At the EAM (force field) level, ordered Mo0.5W0.5 (#129) (2 + 2 superlattice) shows a G_VRH of 138.6 GPa, a Hill Young's modulus EH of 358.9 GPa, a νH of 0.295, a speed of sound (longitudinal, polycrystalline) of 5.695 km s⁻¹, a transverse elastic wave velocity in the polycrystal of 3.072 km s⁻¹ and a Debye characteristic temperature from elastic data of 406.7 K.
At the r²SCAN level, Al3CuPtRu (#65) (2 + 2 superlattice) shows an atomic volume of 13.5 Å³ per atom.
According to PBEsol+DMFT, Al3CuRh4 (#47) has a maximum dynamically screened moment of a d shell in the paramagnetic state of 0.087 μB, a largest unscreened (instantaneous) d-shell local moment of 1.149 μB and a ratio of the quasiparticle effective mass to the band mass of 1.109.
According to optPBE-vdW, Ca2GeSiN4 (I-4) (remark: doubtful) has a directionally averaged hole effective mass (harmonic mean) of 1.079 m₀.
At the PET-OMAD-S (machine-learned potential) level, PbSnCa2AsP (#6) (2 + 2 superlattice) shows a G_VRH of 23.03 GPa, a Hill Young's modulus EH of 58.77 GPa, a νH of 0.276, a speed of sound (longitudinal, polycrystalline) of 3.734 km s⁻¹, a transverse elastic wave velocity in the polycrystal of 2.078 km s⁻¹ and a Debye characteristic temperature from elastic data of 230.9 K.
At the PBEsol+DMFT level, CoNiPt2 (Pmmm) (1 + 1 superlattice) shows a maximum dynamically screened moment of a d shell in the paramagnetic state of 1.221 μB, a largest unscreened (instantaneous) d-shell local moment of 1.766 μB and a ratio of the quasiparticle effective mass to the band mass of 2.298.
According to r²SCAN, Pt3Zn3Ta2 (#25) (1 + 1 superlattice) has an atomic volume of 15.4 Å³ per atom.
At the SCAN level, argutite (germanium dioxide) shows a median photon energy of the optical transitions of 11.23 eV.
At the r²SCAN level, Co4Mn2SiGe (#123) (1 + 1 superlattice) shows an atomic volume of 11.2 Å³ per atom.
According to PBEsol, AuAgKFrTe2 (#164) (2 + 2 superlattice) has a second-order elastic constant C44 of 11.62 GPa, a νH of 0.271, a speed of sound (longitudinal, polycrystalline) of 2.737 km s⁻¹, a transverse elastic wave velocity in the polycrystal of 1.535 km s⁻¹ and a Debye characteristic temperature from elastic data of 157.5 K.
According to r²SCAN, yttrium chromate(V) (#141) has an atomic volume of 13.3 Å³ per atom. In the lab, it shows a volume of 13.17 Å³/atom (diffraction).
According to LDA, CoVGe2 (#129) has a density of states within about 0.4 eV of the Fermi energy of 0.881 states/eV per atom.
According to r²SCAN, Ru2Mn2ScLuSi2Ge2 (#21) (1 + 1 superlattice) has a mean Ge–neighbor distance (5 nearest neighbors) of 2.437 angstrom.
At the PET-OMat-S (machine-learned potential) level, MgBaPH (#156) shows a ΔHf of -0.79 eV per atom.
According to PET-OMAD-S (machine-learned potential), MoAsP (#29) (2 + 2 superlattice) has a G_VRH of 99.78 GPa, a Hill Young's modulus EH of 248.9 GPa, a νH of 0.247, a speed of sound (longitudinal, polycrystalline) of 6.431 km s⁻¹, a transverse elastic wave velocity in the polycrystal of 3.726 km s⁻¹ and a Debye characteristic temperature from elastic data of 493.3 K.
At the PBEsol level, Al4Rh (#87) shows a ΔHf of -0.41 eV per atom.
According to PBEsol, In4RhPt (#123) (1 + 1 superlattice) has an atomic volume of 21.2 Å³ per atom.
According to PBEsol, Mg2TiVIr2Zn2 (P-4m2) (1 + 1 superlattice) has a density of states within about 0.4 eV of the Fermi energy of 0.606 states/eV per atom.
According to PBEsol, Pt3Co (#221) has a magnetic moment of 0.71 μB/atom. In experiments on it, the saturation moment per atom is 0.7 μB.
According to HSE06, Ga2CuAgSe2Te2 (#5) has a lattice parameter a of 8.485 angstrom, a lattice constant b of 11.62 angstrom, a c lattice constant of 5.969 angstrom, a ρ_calc of 5.704 g/cm³, an average nearest-neighbor distance of 2.520 angstrom and a conventional unit cell angle β of 134.3 degrees.
According to r²SCAN, β-divanadium nitride has an atomic volume of 10.3 Å³ per atom.
According to LDA, indium(I) chloride (#225) has a conduction-band effective mass of 0.20 m₀.
According to r2SCAN+D3(BJ), TaPtSe4 (P-3m1) (1 + 1 superlattice) has a second-order elastic constant C33 of 35.05 GPa, a second-order elastic constant C44 of 13.62 GPa and a νH of 0.249.
According to MACE-MPA-0 (machine-learned potential), AgLiP2 (#9) (remark: doubtful) has a Debye characteristic temperature from elastic data of 258.2 K.